First-principles data

Formula & Symmetry & Case & experimental value & Method & Remark & Theoretical band-gap energy [eV] \\
\hline
Cu2ZnSiS2Se2 & Fmm2 & -3% biaxial strain in the (001) plane & - & BLYP & - & 0.6 \\
AlBP$_{2}$ & Pmn2$_{1}$, no. 31 & +2.4% uniaxial strain along [001], other dimensions held & - & evGW0@r2SCAN & - & 1.5 \\
TeO$_{3}$ & R-3c, no. 167 & -0.8% biaxial strain in the (10-10) plane & unstrained TeO3 (R-3c): optical gap 3.1 eV (at an unstated temperature, by diffuse reflectance) & HSE03 & - & 2.8 \\
Lu$_{2}$Te$_{3}$ & P2$_{1}$/m, no. 11 & - & - & GGA-PBEsol & - & 0.5 \\
Hf$_{2}$SiO & P6$_{3}$/mmc, no. 194 & +0.5% biaxial strain in the (0001) plane & - & WC & - & 0.0 \\
In2TeSSe & Cc, No. 9 & - & - & PBEsol+D3(BJ) & doubtful: it relaxed to a cell whose proportions differ from the given one's by over 8% & 1.2 \\
NaHSe & Amm2, no. 38 & - & - & PBE0 & - & 3.6 \\
ordered Hf$_{1.5}$Zr$_{0.5}$VN$_{3}$ & P-6m2, no. 187 & - & - & SCAN & - & 0.0 \\
TaSi$_{2}$C$_{3}$ & P3m1, no. 156 & - & - & HSEsol & - & 0.0 \\
Hg2Zn3SSe4 & R3m & - & - & optB86b-vdW & - & 0.0 \\
GaPO$_{4}$ & I-4, no. 82 & +1.5% uniaxial strain along [110] & unstrained GaPO4 (P3121): band gap 7.1 eV & DSH & - & 9.9 \\
MgLiCsS$_{2}$ & I-4m2, no. 119 & - & - & PBE0 & - & 5.1 \\
Bi2Te3-type In2Te3 & R-3m & +4.5% uniaxial strain along [11-20], other dimensions held & unstrained In2Te3 (sphalerite, high-temperature, F-43m): band gap 1.0 eV (298 K, approximate) & TM & - & 0.0 \\
ordered AuBr$_{0.5}$I$_{0.5}$ & P-42$_{1}$m, no. 113 & at 1 GPa & - & rMGGAC & - & 2.1 \\
Ni$_{2}$PtGe$_{3}$ & P4/mmm, no. 123 & - & - & HSE & - & 0.0 \\
Al$_{4}$NPAs$_{2}$ & Pm, no. 6 & on the lattice of Ga4NPAs2 & - & r²SCAN & - & 0.1 \\
NiIr$_{2}$W & I4/mmm, no. 139 & - & - & HISS & - & 0.0 \\
Zn$_{3}$Pt & Pmm2, no. 25 & - & - & r2SCAN+SOC & - & 0.0 \\
In$_{6}$P$_{4}$SbAs & Cm, no. 8 & -1.5% biaxial strain in the (010) plane & - & HSE & - & 0.6 \\
Al$_{2}$In$_{3}$N$_{4}$Sb & R3m, no. 160 & - & - & vdW-DF2 & - & 0.0 \\
ordered Na$_{0.5}$Li$_{0.5}$BeBi & P-3m1, no. 164 & - & - & HSE12 & - & 0.9 \\
AgTi$_{3}$Mg$_{2}$ & P4/mmm, no. 123 & - & - & PBEsol+SOC & - & 0.0 \\
rock salt CaO & Fm-3m, no. 225 & -3% uniaxial strain along [110] & unstrained CaO (rocksalt, Fm-3m): band gap 6.9 eV & TASK & - & 5.2 \\
AuMoZr$_{2}$ & Fm-3m, no. 225 & - & - & HSE & - & 0.0 \\
ordered MgScMo$_{0.5}$W$_{0.5}$O$_{4}$ & C2/m, no. 12 & - & - & HISS & not the ground state; doubtful: the cells may be in different spin or electronic states, so their differences needn't come from the stated change & 2.9 \\
GaCdZr$_{6}$ & Pm-3, no. 200 & - & - & HSE & - & 0.0 \\
AlBN$_{2}$ & Cm, no. 8 & +1% biaxial strain in the (010) plane, other dimensions held & - & HSE & - & 3.5 \\
PbSr$_{4}$Te$_{5}$ & I4/m, no. 87 & - & - & HISS & - & 2.5 \\
Al$_{2}$Te$_{5}$ & I4/m, no. 87 & - & - & HSE & - & 1.8 \\
ZrCaB$_{4}$ & P6/mmm, no. 191 & - & - & rev-vdW-DF2 & - & 0.0 \\
MgSc2Ru & P4/mmm & on the lattice of MgSc2Zr & - & r²SCAN & - & 0.0 \\
ThCa$_{2}$S$_{4}$ & Cmmm, no. 65 & -1.5% uniaxial strain along [001] & - & HSE & - & 3.3 \\